Simulation summary

Formula & Space group & Case & measured & Theory & Remark & Result \\
\hline
CH4 & I-43m & at 1.5 GPa & - & HSE06+D3 & without LO-TO splitting & ω_max(Γ) 3188 cm^-1 \\
Cs4Li2PBi & Amm2 & - & - & DD-RSH-CAM & - & strong-absorption onset (α = 10 μm⁻¹) 2.345 eV; optical reflectivity at a wavelength of 589 nm 26.77 %; refractive index n (λ = 589 nm) 3.127; extinction coefficient at 589 nm 0.219; refractive index n (λ = 193 nm) 1.052; extinction coefficient at 193 nm 0.973 \\
Pb2Zn2S3Te & Amm2 & under 3 GPa pressure & - & DFT-HSE06 & - & d_max from Pb to its first coordination shell 3.198 Å; volume change -6.013 % \\
V2Pt3S6Se4 & P3m1 & - & - & HSE06+D3(BJ) & - & max. atomic spin moment m_s 1.376 μB \\
brookite titanium dioxide & Pbca & - & volume 10.72 Å³/atom (diffraction) & DFT-PBEsol & - & volume per atom 10.7 Å3/atom \\
LaSeH & P-6m2 & - & - & DFT-HSE06 & - & calculated band gap 2.68 eV \\
Hf2ZrCr3N6 & P-62m & - & - & DFT-HSE06 & doubtful: it includes the strain energy of another functional's geometry & formation enthalpy -0.51 eV atom⁻¹ \\
H4MnSb3NS6 & R3 & using the H4MnAs3NS6 cell parameters & - & HISS & - & calculated band gap 2.27 eV \\